Simulation summary

MoWO5 (space group Amm2) by SevenNet-0 (machine-learned potential) -> bulk modulus 162 GPa
WN (space group #194), -1.5% (0001) biaxial strain by DFT (PBEsol) -> density of electronic states g(E) within roughly 0.2 eV on either side of the Fermi level 0.306 states/eV per atom, strain energy 12.01 meV/atom, mean in-plane normal stress in the tension-positive convention -13.23 GPa
TaV2HfN4 (space group #156) by DFT (PBE) -> volume per atom 10.0 Å³/atom
Fe2CoPd (space group P4/mmm) by SevenNet-l3i5 (machine-learned potential) (remark: doubtful: it relaxed to a cell whose proportions differ from the given one's by over 8%) -> bulk modulus 148 GPa
Hf2LaKO6 (space group #225), with the lattice vectors of KLaTi2O6 by AM05 -> electron band mass 1.63 m₀
Nb3WTe8 (space group #44) by PET-OMat-S (machine-learned potential) (remark: doubtful: it includes the strain energy of another functional's geometry) -> formation energy per atom -0.35 eV per atom
diaspore (HAlO2) (space group Pnma) by DFT (PBEsol) -> low-frequency dielectric constant 9.0
CsBr (space group #194) by PET-MAD-S 1.6 (machine-learned potential) -> formation energy per atom -2.08 eV per atom [experimental value: CsBr (Pm-3m): formation enthalpy -395 kJ/mol (298 K)]
NbTi3O8 (space group #10), -1.5% (100) biaxial strain by SevenNet-l3i5 (machine-learned potential) -> volume per atom 11.0 Å³/atom
Mo3W3B2P2 (space group #38), -2% (001) biaxial strain by DFT-LDA -> volume per atom 12.1 Å³/atom
ZrCl3 (space group #193), -1% (11-20) biaxial strain by PBE+D3(BJ) -> cell parameter a 6.292 Å, lattice constant c 5.947 Å, crystallographic density Dx 3.195 g/cc, mean NN distance 2.540 Å, smallest first-neighbour distance of chlorine 2.540 Å, first-shell Cl bond distance (max.) 2.542 Å [experimental value: unstrained ZrCl3 (P63/mcm): a = 6.384, c = 6.134 Å (powder, Guinier X-ray diffraction); unstrained ZrCl3 (hexagonal): density 3 g/cm³]
Bi2Te3, two-dimensional crystal, isotropic in-plane strain of +2% by SCAN -> theoretical band gap Eg 0.84 eV